With PBE+D3, we obtain for SnSiC2 in No. 186 a mh* (harmonic average over directions) of 0.541 m0, a G_VRH of 122.5 GPa, a VRH-averaged elastic modulus E of 292.0 GPa, an elastic stiffness constant C11 of 330.7 GPa and an elastic stiffness constant C12 of 83.97 GPa.

Calculations on In5AlP6 in Cm (-3% uniaxial strain along [001]) with PBE+D3 yield an electron effective mass of 0.09 m0.

Calculations on LiCoOSe in No. 160 (pressurized to 1.5 GPa) with DFT-PBEsol yield a frequency of the lowest Γ-point optical mode (negative values denote imaginary frequencies) of 187.3 cm^-1.

Calculations on In5Sc3N8 in Cmm2 (+1.5% biaxial strain in the (010) plane) with DFT-PBEsol yield a volume per atom of 15.3 A^3/atom.

With rev-vdW-DF2, we obtain for AlGa3P2Sb2 in No. 8 a mass per unit volume of 4.754 g/cc, an avg. NN distance rNN of 2.448 angstrom, a length of lattice vector a of 13.96 angstrom, a b-axis length of 3.866 angstrom, a lattice parameter c of 9.561 angstrom and a β angle of the conventional unit cell of 132.8 °.

Calculations on Pb2HgGa2O6 in R-3m with DFT (r2SCAN) (remark: doubtful: it includes the strain energy of another functional's geometry) yield a formation energy per atom of -1.17 eV/atom.

Calculations on ScIn3O6 in No. 146 with DFT-PBEsol yield an electron effective mass of 0.27 m0.

Calculations on PbSi3C2Ge2 in No. 156 with DFT (LDA) (remark: doubtful: it includes the strain energy of another functional's geometry) yield a formation energy per atom of 0.23 eV/atom.

Calculations on 4H-SiC in P63mc with non-SCC DFTB (tight binding) (remark: without LO-TO splitting) yield a maximum zone-center phonon frequency (no LO-TO splitting) of 800 cm^-1. When SiC (3C (zinc blende), F-43m) is measured, the highest zone-centre phonon is 797.5 cm⁻¹ (292 K, FTIR reflectance).

Calculations on AuCuSn8 in C222 (+0.5% uniaxial strain along [010]) with DFT-PBE (remark: doubtful: the k-mesh, or the interpolation on it, may be too coarse) yield a mean lateral strain ε_lat of -0.189 %.

With DFT-PBEsol, we obtain for LiAgCO3 in No. 1 (P1-ordered, unlike-pair fraction 50%) a volume per atom of 11.7 A^3/atom.

With HSEsol, we obtain for a 2D sheet of Bi2Se3 an EA of 5.15 eV.

Calculations on K6ZnSe4 in P63mc (+1.5% biaxial strain in the (0001) plane) with PET-OMat-S (machine-learned potential) yield a strain energy per atom of 1.594 meV atom⁻¹ and a half-trace of the in-plane stress tensor (compression negative) of 0.500 GPa.

With PET-MAD-S 1.6 (machine-learned potential), we obtain for MgPd in No. 221 (lattice fixed to that of MgAu) a bulk modulus B0 of 55 GPa.

With DFT-PBEsol, we obtain for LaScNb2O8 in I-4 a formation energy per atom of -3.17 eV/atom.

Calculations on Pb2TiHfO6 in No. 107 with DFT-PBEsol yield a formation energy per atom of -2.53 eV/atom.

With DFT-PBE, we obtain for Si6GeC5 in No. 157 (+1% biaxial strain parallel to (0001)) a length of lattice vector a of 5.653 angstrom, a lattice parameter c of 5.304 angstrom, a mass per unit volume of 3.408 g/cc, an avg. NN distance rNN of 1.960 angstrom, a distance from germanium to the closest atom in its first coordination shell of 2.289 angstrom and a longest Ge–neighbour distance in the first coordination sphere of 2.294 angstrom.

Calculations on KAu3S2 in No. 12 (+2.25% axial strain in the [001] direction) with DFT-PBE yield a strain energy per atom of 0.375 meV atom⁻¹ and a σ_uniaxial (tensile > 0) of 0.225 GPa.

Calculations on Na3Li2F5 in R-3m (+4.5% uniaxial strain along [0001]) with DFT-PBEsol yield a calculated smallest direct gap of 6.558 eV.

Calculations on CSi3 in No. 31 with SevenNet-0 (machine-learned potential) (remark: doubtful: it relaxed to a cell whose proportions differ from the given one's by over 8%) yield a frequency of the lowest Γ-point optical mode (negative values denote imaginary frequencies) of 137.7 cm^-1.

With DFT-PBEsol, we obtain for Cs4V2S5 in No. 8 (-0.8% biaxial strain parallel to (010)) a largest single-site spin moment (m_max) of 1.416 Bohr magnetons, a strain energy per atom of 0.218 meV atom⁻¹ and a half-trace of the in-plane stress tensor (compression negative) of -0.145 GPa.

With DFT-PBE, we obtain for MnF2 in P42/mnm (on the lattice of NiF2) (remark: doubtful: it relaxed to a cell whose proportions differ from the given one's by over 8%) a calculated smallest direct gap of 2.040 eV. In experiments on unstrained MnF2 (rutile, P42/mnm), the band gap is 9.0 eV.

Calculations on YLuN2 in No. 123 with DFT (LDA) yield a calculated VBM–CBM gap of 0.00 eV.

With MACE-MPA-0 (machine-learned potential), we obtain for Mg4ReN4 in P-43m a G_VRH of 33.50 GPa, a VRH-averaged elastic modulus E of 89.10 GPa, an elastic stiffness constant C11 of 191.7 GPa, an elastic stiffness constant C12 of 35.12 GPa and an elastic stiffness constant C44 of 17.39 GPa.